DFT results

monoclinic HgZn2Au2Y2 [C2/m] by r2SCAN -> average volume per atom 20 Å³ per atom
monoclinic FeNbS5 [P2_1/m] by rVV10 -> average volume per atom 19 Å³ per atom
NaLi5Te2F2 [I4/mmm] by PBEsol -> average volume per atom 16 Å³ per atom
tetragonal CuCo8 [I4/mmm] by PBEsol -> average volume per atom 10 Å³ per atom
orthorhombic GaCu2AgTe4 [Amm2] by MACE-MPA-0 (machine-learned potential) -> average volume per atom 29 Å³ per atom
Nb4CoNi7 [P-3m1] by PBEsol -> average volume per atom 12 Å³ per atom
orthorhombic Cr5V [Cmmm] by r2SCAN -> average volume per atom 12 Å³ per atom
Rh3Ga [Pmmn] by PBEsol -> average volume per atom 14 Å³ per atom
1T-VSe2 [P-3m1] by r2SCAN+D3(BJ) -> average volume per atom 20 Å³ per atom
monoclinic KAsF4 [C2] by PBEsol+D3(BJ) -> average volume per atom 16 Å³ per atom
PtPdSe4 [C2/m] by r2SCAN+D3(BJ) -> average volume per atom 20 Å³ per atom
monoclinic Ni4Pt3Co2 [C2/m] by PET-OMat-S (machine-learned potential) -> average volume per atom 13 Å³ per atom
orthorhombic Co2ScLaGeSi [Imm2] by r2SCAN -> average volume per atom 18 Å³ per atom
Zr5IrGa2 [I4/mmm] by r2SCAN -> average volume per atom 19 Å³ per atom
cubic Tm [Fm-3m] by CHGNet 0.3.0 (machine-learned potential) -> average volume per atom 30 Å³ per atom; vs observed: Tm (P63/mmc): volume 30.10 Å³/atom (diffraction)
CoPdNi5 [R3m] by r2SCAN -> average volume per atom 11 Å³ per atom
monoclinic SnZnCu2SeTe3 [Cm] by r2SCAN -> average volume per atom 27 Å³ per atom
monoclinic Mo4W3Ta [P2/m] by PET-OMat-S (machine-learned potential) -> average volume per atom 16 Å³ per atom
Y3Ru2Ge4 [C2/m] by PET-MAD-S 1.6 (machine-learned potential) -> average volume per atom 20 Å³ per atom
MnP-type MoAs [Pnma] by r2SCAN -> average volume per atom 16 Å³ per atom
rhombohedral In3Au3Sb [R-3] by MACE-MPA-0 (machine-learned potential) -> average volume per atom 26 Å³ per atom
orthorhombic AgCuZn2 [Imma] by optPBE-vdW -> average volume per atom 15 Å³ per atom
cubic Al8Pt3Ru5 [Pm-3m] by LAK -> average volume per atom 14 Å³ per atom
LiYBr4 [P2/m] by HSE06+D3 -> average volume per atom 30 Å³ per atom